Crystal	Space group	Case	Theory	Remark	Result	expt.
3R-MoS<sub>2</sub>	R3m, No. 160	sheet, 4 monolayers	non-SCC DFTB+LJ (tight binding)	-	direction-averaged hole mass m<sub>h</sub> (harmonic mean) 0.586 m₀	-
B20 MnGe	-	(0 0 1) facet, 7.0 Å thick film	GGA-PBEsol	-	net magnetic moment μ 1.04 μ_B/atom	-
InCu<sub>2</sub>La	Fm-3m, No. 225	neutral Va<sub>La</sub>, vs. pure elements, 32 atoms/cell	GGA-PBEsol	doubtful	E<sub>f</sub> 1.49 eV	-
zinc-blende GaAs	F-43m	(110) surface, 8.0 Å film	GGA-PBE	-	CBM depth below vacuum 3.95 eV	electron affinity = 4.07 eV (single crystal, (110) face, photoelectric threshold minus gap)
YB<sub>2</sub>	-	(11-20) film, approximately 10 Å thick	LDA	-	density of states within about 0.2 eV of the Fermi energy 0.484 states/eV per atom	-
YLaGeO<sub>5</sub>	Pc, No. 7	F<sub>O</sub> (site 4 of 10), substitution level 1/20	GGA-PBE	-	unit cell dimension a 9.776 Å; unit cell dimension b 7.186 Å; c 6.995 Å; average distance from the dopant site to its nearest neighbor 2.227 Å; relative change in mean atomic volume 2.154 %	-
m-ZrO<sub>2</sub>	-	-	GGA-PBE	-	calculated density 5.668 g cm⁻³; conventional unit-cell parameter β 99.66 °; average distance between Zr and its 7 nearest neighbours 2.175 Å	density = 5.68 g/cm³ (α)
MgO	-	(001) film, approximately 8 Å thick	HSE06@PBE	-	ionization potential (IP) 6.53 eV	-
Pd<sub>5</sub>PtSi<sub>3</sub>	Amm2, No. 38	-	WC	-	density of states within about 0.4 eV of the Fermi energy 0.215 states/eV per atom	-
VTaN	P4/nmm, No. 129	(1 0 0) facet, 6.1 Å thick film	GGA-PBEsol	-	density of states within about 0.2 eV of the Fermi energy 0.808 states/eV per atom; electron spin polarization in an energy window around E<sub>F</sub> 7.11 %; max. atomic spin moment m<sub>s</sub> 0.824 Bohr magnetons	-
Mo<sub>3</sub>TaN<sub>4</sub>	P-3m1, No. 164	-	PET-OMAD-S (machine-learned potential)	-	ΔE<sub>f</sub> -0.74 eV/atom	-
B2 FeRh	Pm-3m	-	GGA-PBEsol	-	atomic volume 13.0 Å³/atom	volume = 13.41 Å³/atom (diffraction)
laitakarite (Bi<sub>4</sub>Se<sub>3</sub>)	-	neutral Va<sub>Se</sub> (6-fold site), in the selenium-rich limit, using a cell of 28 atoms	PBEsol+D3	-	E<sub>f</sub> 2.34 eV	-
WHfCN	P3m1, No. 156	-	GGA-PBEsol	-	density of states within about 0.4 eV of the Fermi energy 0.367 states/eV per atom	-
ordered PbSe<sub>0.75</sub>S<sub>0.25</sub>	Pm-3m, No. 221	-	rVV10+SOC	-	bulk modulus B 50 GPa	-
hcp Ru	P6<sub>3</sub>/mmc, No. 194	-	GGA-PBEsol	-	density of states within about 0.4 eV of the Fermi energy 0.785 states/eV per atom	-
ordered GaP<sub>0.2</sub>As<sub>0.8</sub>	R3m, No. 160	(11-20) facet, 7.9 Å thick film	LAK	-	theoretical E<sub>g</sub> 1.46 eV	GaP0.2As0.8 (alloy, F-43m): band gap = 1.67 eV (polycrystal, 1e+17 carriers per cm³, 300 K, direct, electroreflectance)
KMgBi	P4/nmm	(100) surface, 9.7 Å film	HSE06@PBE	-	theoretical minimum direct energy gap 0.990 eV	bulk KMgBi (P4/nmm): band gap = 0.02 eV (single crystal, 5.2 K, scanning tunnelling spectroscopy)
Nb<sub>2</sub>TaP<sub>3</sub>	Cc, No. 9	-	GGA-PBEsol	-	G<sub>H</sub> 102.7 GPa; E<sub>VRH</sub> 264.7 GPa	-
TaSnTiS<sub>6</sub>	R3, No. 146	sheet, 2 monolayers	r²SCAN	doubtful	vacuum work function 5.70 eV	-
zinc-blende AlP	F-43m	(110) surface, 5.8 Å film	MS2	doubtful: it includes the strain energy of another functional's geometry	specific surface energy 1.13 J m⁻²	-
CuNiRu	I4mm, No. 107	(1 1 0) facet, 5.5 Å thick film	r²SCAN	-	vacuum work function 4.73 eV	-
Ni<sub>3</sub>Fe<sub>4</sub>	C2/m, No. 12	(1 1 0) facet, 7.9 Å thick film	GGA-PBE	-	vacuum work function 4.63 eV	-
Cu<sub>6</sub>Ni	C2/m, No. 12	-	MACE-MPA-0 (machine-learned potential)	-	wavenumber of the lowest-lying optical phonon at the Brillouin zone centre (negative if imaginary) 104.5 1/cm	-